{"formula": "CsCl-type RuSi", "sg": "Pm3̄m", "xc": "DFT (LDA)", "remark": "doubtful", "electronic density of states near the Fermi level (within about 0.2 eV) [states/eV per atom]": 0.139}
{"formula": "La₂Co₂O₃Se₂", "sg": "I4/mmm", "case": "FM", "measured": "La2Co2O3Se2 (I4/mmm): ordered moment = 3.53 μB (for Co, neutron powder diffraction)", "xc": "DFT (PBEsol)", "electronic density of states near the Fermi level (within about 0.2 eV) [states/eV per atom]": 0.601, "spin polarisation of the electronic states near the Fermi level [%]": -24.36, "maximum site-projected spin moment [μB]": 2.221}
{"formula": "B1 CdTe", "xc": "DFT (r2SCAN)", "electronic density of states near the Fermi level (within about 0.2 eV) [states/eV per atom]": 0.335, "mean Fermi speed [10⁵ m/s]": 5.282}
{"formula": "Cd₃CTe", "sg": "Pmmm", "xc": "DFT (LDA)", "electronic density of states near the Fermi level (within about 0.2 eV) [states/eV per atom]": 0.252}
{"formula": "rock-salt TiN", "sg": "Fm-3m", "xc": "r²SCAN+rVV10", "electronic density of states near the Fermi level (within about 0.2 eV) [states/eV per atom]": 0.409, "mean Fermi speed [10⁵ m/s]": 7.271}
{"formula": "In4GaPAs4", "sg": "I4mm", "xc": "DFT (PBE)", "electronic density of states near the Fermi level (within about 0.2 eV) [states/eV per atom]": 0.564}
{"formula": "Ni₃Fe", "sg": "C2/m", "case": "+1% isotropic strain within the (001) plane", "measured": "unstrained Ni3Fe (Pm-3m): ordered moment = 3 μB (for Fe, ordered alloy, approximate value, neutron scattering)", "xc": "revPBE", "electronic density of states near the Fermi level (within about 0.2 eV) [states/eV per atom]": 1.275, "mean Fermi speed [10⁵ m/s]": 2.470, "spin polarisation of the electronic states near the Fermi level [%]": -74.30, "maximum site-projected spin moment [μB]": 2.873, "energy difference ΔE with respect to the unstrained lattice [meV atom⁻¹]": 1.439, "avg. in-plane stress (+ = tension) [GPa]": 2.322}
{"formula": "Hf₃Nb₂N₅", "sg": "R3̄m", "case": "3 GPa", "xc": "DFT (r2SCAN)", "electronic density of states near the Fermi level (within about 0.2 eV) [states/eV per atom]": 0.304}
{"formula": "Co2HfSi2", "sg": "I4/mmm", "case": "-1.5% biaxial strain in the (001) plane", "xc": "DFT (PBE)", "electronic density of states near the Fermi level (within about 0.2 eV) [states/eV per atom]": 0.460, "energy difference ΔE with respect to the unstrained lattice [meV atom⁻¹]": 6.885, "avg. in-plane stress (+ = tension) [GPa]": -5.583}
{"formula": "TaMoSe₄", "sg": "P6̄m2", "case": "-0.75% isotropic strain within the (0001) plane", "xc": "LDA+SOC", "electronic density of states near the Fermi level (within about 0.2 eV) [states/eV per atom]": 0.408}
{"formula": "Hf₂Ti₂NbN₅", "sg": "R3m", "case": "+1% isotropic strain within the (0001) plane", "xc": "DFT (PBE)", "electronic density of states near the Fermi level (within about 0.2 eV) [states/eV per atom]": 0.375, "energy difference ΔE with respect to the unstrained lattice [meV atom⁻¹]": 2.853, "avg. in-plane stress (+ = tension) [GPa]": 4.391}
{"formula": "Ga₃NPAs", "sg": "P3m1", "xc": "DFT (PBEsol)", "electronic density of states near the Fermi level (within about 0.2 eV) [states/eV per atom]": 0.090}
{"formula": "TaNb3C4", "sg": "C2/m", "xc": "DFT (PBEsol)", "electronic density of states near the Fermi level (within about 0.2 eV) [states/eV per atom]": 0.355}
{"formula": "NbPtSe₄", "sg": "P2/m", "case": "4 GPa", "xc": "DFT (LDA)", "electronic density of states near the Fermi level (within about 0.2 eV) [states/eV per atom]": 0.661}
{"formula": "FePtPd", "sg": "P3m1", "xc": "revPBE", "remark": "not the ground state", "electronic density of states near the Fermi level (within about 0.2 eV) [states/eV per atom]": 0.761, "mean Fermi speed [10⁵ m/s]": 4.590, "spin polarisation of the electronic states near the Fermi level [%]": -54.30, "maximum site-projected spin moment [μB]": 3.120}
{"formula": "MnZn", "sg": "Pm-3m", "measured": "Mn0.50Zn0.50 (alloy, β1, CsCl type, Pm-3m): ordered moment = 3.4 μB (for Mn, canted, total Mn moment, neutron diffraction)", "xc": "WC", "electronic density of states near the Fermi level (within about 0.2 eV) [states/eV per atom]": 0.515, "mean Fermi speed [10⁵ m/s]": 2.827, "spin polarisation of the electronic states near the Fermi level [%]": -43.84, "maximum site-projected spin moment [μB]": 2.767}
{"formula": "La₂CuAl", "sg": "P4/mmm", "case": "uniaxial [001] strain of -1.5%, laterally clamped", "xc": "DFT (LDA)", "electronic density of states near the Fermi level (within about 0.2 eV) [states/eV per atom]": 0.877, "mean Fermi speed [10⁵ m/s]": 3.216}
{"formula": "Ti₃Co₃GeSi₂", "sg": "P6̄2m", "case": "6 GPa", "xc": "DFT (PBEsol)", "electronic density of states near the Fermi level (within about 0.2 eV) [states/eV per atom]": 0.722}
{"formula": "SnCdTe2", "sg": "R-3m", "xc": "DFT (PBEsol)", "electronic density of states near the Fermi level (within about 0.2 eV) [states/eV per atom]": 0.276, "mean Fermi speed [10⁵ m/s]": 6.537}
{"formula": "Ba₂ZrNbO₆", "sg": "P4/mmm", "xc": "DFT (PBE)", "electronic density of states near the Fermi level (within about 0.2 eV) [states/eV per atom]": 0.263}
{"formula": "NbW₂Mo₃", "sg": "C2/m", "case": "+1.6% isotropic strain within the (001) plane", "xc": "DFT (LDA)", "electronic density of states near the Fermi level (within about 0.2 eV) [states/eV per atom]": 0.496, "avg. in-plane stress (+ = tension) [GPa]": 7.715}
{"formula": "TaVCo₆", "sg": "P6̄m2", "xc": "DFT (PBEsol)", "electronic density of states near the Fermi level (within about 0.2 eV) [states/eV per atom]": 0.928}
{"formula": "Pt3NiAl4", "sg": "R3", "case": "+0.5% biaxial strain in the (0001) plane", "xc": "DFT (PBE)", "electronic density of states near the Fermi level (within about 0.2 eV) [states/eV per atom]": 0.194}
{"formula": "TiNbCN", "sg": "R3m", "xc": "DFT (LDA)", "electronic density of states near the Fermi level (within about 0.2 eV) [states/eV per atom]": 0.355}
{"formula": "CoFe", "sg": "P6̄m2", "xc": "DFT (r2SCAN)", "electronic density of states near the Fermi level (within about 0.2 eV) [states/eV per atom]": 1.669, "mean Fermi speed [10⁵ m/s]": 2.624, "G_Hill [GPa]": 154.3, "polycrystalline Young's modulus (Hill) [GPa]": 396.5, "elastic tensor component C11 [GPa]": 547.0, "elastic tensor component C12 [GPa]": 194.9}
{"formula": "hcp Mg", "xc": "RPBE", "electronic density of states near the Fermi level (within about 0.2 eV) [states/eV per atom]": 0.439, "Drude plasma energy ħω_p averaged over directions [eV]": 7.623, "bare in-plane plasma frequency ω_p,ab [eV]": 7.437, "unscreened plasma frequency along c [eV]": 7.981, "direction-averaged resistivity scaling figure of merit (ρ_0λ) [10⁻¹⁶ Ω m²]": 9.631, "product of resistivity and electron mean free path in the ab plane [10⁻¹⁶ Ω m²]": 9.943}
{"formula": "IrCoNi₂Si₄", "sg": "Pm", "case": "+3% isotropic strain within the (001) plane", "xc": "DFT (PBE)", "electronic density of states near the Fermi level (within about 0.2 eV) [states/eV per atom]": 0.402, "energy difference ΔE with respect to the unstrained lattice [meV atom⁻¹]": 21.09, "avg. in-plane stress (+ = tension) [GPa]": 8.219}
{"formula": "SrAl₂PbO₆", "sg": "P4/mmm", "case": "3 GPa", "xc": "DFT (PBE)", "electronic density of states near the Fermi level (within about 0.2 eV) [states/eV per atom]": 0.528}
{"formula": "In₂Ga₂SeTe₃", "sg": "Pmm2", "case": "[001], [100] shear strain component = +4.5%", "xc": "DFT (PBEsol)", "electronic density of states near the Fermi level (within about 0.2 eV) [states/eV per atom]": 0.408, "energy difference ΔE with respect to the unstrained lattice [meV atom⁻¹]": 5.462, "τ [GPa]": 1.419}
{"formula": "Zr₂SSeTe₂", "sg": "P3m1", "case": "[112̄0], [11̄00] shear strain component = +2.25%", "xc": "DFT (LDA)", "electronic density of states near the Fermi level (within about 0.2 eV) [states/eV per atom]": 0.222, "energy difference ΔE with respect to the unstrained lattice [meV atom⁻¹]": 1.423, "τ [GPa]": 0.807}
{"formula": "TiWMoC₂", "sg": "R3m", "xc": "SCAN", "electronic density of states near the Fermi level (within about 0.2 eV) [states/eV per atom]": 0.668}
{"formula": "Cd₂NF", "sg": "R3̄m", "xc": "WC", "electronic density of states near the Fermi level (within about 0.2 eV) [states/eV per atom]": 0.164, "mean Fermi speed [10⁵ m/s]": 2.334}